Calculated properties

GeBi2Se2Te2 (R-3m), external pressure of 6 GPa; HSE12s; computed VBM–CBM gap 0.00 eV
CsScHgF6 (P312); r2SCAN; electron effective mass 0.95 mₑ
NiPt (P2/m), +1% uniaxial strain along [001]; PBEsol; D(E) averaged from about 0.4 eV below to about 0.4 eV above E_F 1.482 states/eV per atom; spin polarisation in the vicinity of the Fermi level -40.84 %; largest local magnetic moment (spin contribution) 0.752 μ_B; E_strain 0.973 meV per atom; uniaxial stress (tension positive) 2.457 GPa [lab value: unstrained Ni0.5Pt0.5 (alloy, Fm-3m): ordered moment 0.28 μB (for Ni, magnetic diffuse neutron scattering)]
Ba3Mg2Cu2Sb4 (P-3m1); SevenNet-l3i5+D3(BJ) (machine-learned potential); bulk elastic modulus 45 GPa
Ca4Mn3Zn (Pmm2); AM05; D(E) averaged from about 0.2 eV below to about 0.2 eV above E_F 1.005 states/eV per atom; spin polarisation in the vicinity of the Fermi level -47.04 %; largest local magnetic moment (spin contribution) 3.730 μ_B
C10H10Cl4N2Pt (C2/m); r2SCAN+D3(BJ); mean atomic volume 11.4 Å³ per atom [lab value: volume 11.74 Å³/atom (173 K, diffraction)]
Ag7Al (Fm-3m); SG4; bulk elastic modulus 120 GPa
Mg6SnSiNF (F-43m), ε = -2.4% along [111], all other strain components zero; r2SCAN; mean nearest-neighbour distance 2.279 angstrom; shortest center-to-vertex distance in the Mg coordination polyhedron 2.075 angstrom; distance from Mg to its farthest first-shell neighbor 2.240 angstrom
ordered Nb3In0.25Al0.75 (Pmmm), [010] axis strained uniaxially by +0.75%; r2SCAN; unit-cell edge length a 5.192 angstrom; b 5.275 angstrom; c-axis lattice parameter 10.37 angstrom; density 7.663 g/cm^3; mean nearest-neighbour distance 2.614 angstrom; shortest center-to-vertex distance in the Nb coordination polyhedron 2.489 angstrom
La6GeTe3S2 (C2/m), +1.2% uniaxial strain along [010]; PET-OMat-S (machine-learned potential); mean atomic volume 30.7 Å³ per atom
T′-La2CuO4 (I4/mmm); PET-OMat-S (machine-learned potential); mean atomic volume 14.6 Å³ per atom [lab value: La2CuO4 (Cmce): volume 13.58 Å³/atom (diffraction)]
Ag4Sb (C2/m); PBEsol; θ_D from the mean sound velocity 200.3 K
orthorhombic BeSiN2 (Pna21), -1.5% biaxial strain in the (001) plane; HSE06; electron effective mass 0.45 mₑ
Cu2CdSiS2Se2 (Fmm2); r2SCAN0; computed VBM–CBM gap 2.84 eV
ordered Hg0.6Zn0.4S0.4Te0.6 (Imm2); PBEsol; density 7.046 g/cm^3; mean nearest-neighbour distance 2.576 angstrom; unit-cell edge length a 4.295 angstrom; b 4.300 angstrom; c-axis lattice parameter 30.10 angstrom; average Hg-site bond length (4 nearest neighbors) 2.714 angstrom
Ag12Bi3Sn (P4/mmm); vdW-DF; mean atomic volume 22.4 Å³ per atom